Simulation summary

Calculations on paratellurite (tellurium dioxide) (+3% biaxial strain in the (001) plane, other dimensions held) with LAK yield a theoretical VBM–CBM gap of 3.39 eV. When unstrained TeO2 (P43212) is measured, the band gap is 3.69 eV (powder, 295 K, diffuse reflectance).

With HSE06, we obtain for FeSbTe (space group P21/c, monoclinic) (+1.5% uniaxial strain along [100]) a theoretical smallest valence-to-conduction band gap at the same k-point of 1.014 eV, a harmonic average of the effective mass of holes over crystal directions of 0.439 mₑ, a strain energy of 2.760 meV per atom and a uniaxial stress (+ tensile, − compressive) of 3.016 GPa.

Calculations on Ag2ZnSiS2Se2 (space group C2, monoclinic) with r2SCAN yield a mean Zn-site bond distance (CN = 4) of 2.424 Å.

With r2SCAN, we obtain for KLaSn2O6 (space group I-42m) (-1% biaxial strain in the (001) plane) a lattice parameter a of 5.615 Å, a c lattice constant of 8.322 Å, a ρ_calc of 6.473 g/cm³, an average distance from each atom to its closest neighbor of 2.159 Å, a min. O–1NN distance of 2.043 Å and a maximum first-shell O–neighbour separation r_max of 2.081 Å.

With r2SCAN, we obtain for Ti12HfIn3 (space group Imm2, orthorhombic) a mean atomic volume of 18.2 Å3/atom.

Calculations on AgCd2AlSe4 (space group Cm) with mBJ yield an effective mass of electrons of 0.21 mₑ.

With LDA, we obtain for aluminum hydride (space group R-3c, rhombohedral) (at 15 GPa) a harmonic average of the effective mass of holes over crystal directions of 0.601 mₑ.

With PBEsol, we obtain for Ti3NbSiC2 (space group Cmcm, orthorhombic) a formation energy per atom of -0.84 eV atom⁻¹.

Calculations on NdPd2Pb2 (space group I4/mmm) with PBEsol (remark: not the ground state) yield a theoretical VBM–CBM gap of 0.00 eV.

Calculations on Sr3Hg2Sn2 (space group Immm) with OFR2 yield a theoretical VBM–CBM gap of 0.00 eV.

Calculations on ordered In0.5Al0.5Sb (space group R3m, rhombohedral) (+2% biaxial strain in the (0001) plane) with PET-OMAD-S (machine-learned potential) yield a mean atomic volume of 32.7 Å3/atom.

Calculations on Hf2TiTe6 (space group C2/m, monoclinic) with LDA yield a DOS near EF (about ±0.2 eV) of 0.358 states/eV per atom.

With r2SCAN+D3(BJ), we obtain for HfZr2Se6 (space group P-31c, trigonal) a mean atomic volume of 25.4 Å3/atom.

With HSE06, we obtain for Na2FeSnSe4 (space group I-4) (remark: not the ground state) a largest atomic spin magnetic moment of 3.471 μ_B.

Calculations on Rb2PdPtO4 (space group P1) with SevenNet-0 (machine-learned potential) yield a mean atomic volume of 22.6 Å3/atom.

Calculations on SrMnSeO6 (space group P312, trigonal) with PBEsol yield a B0 of 116 GPa.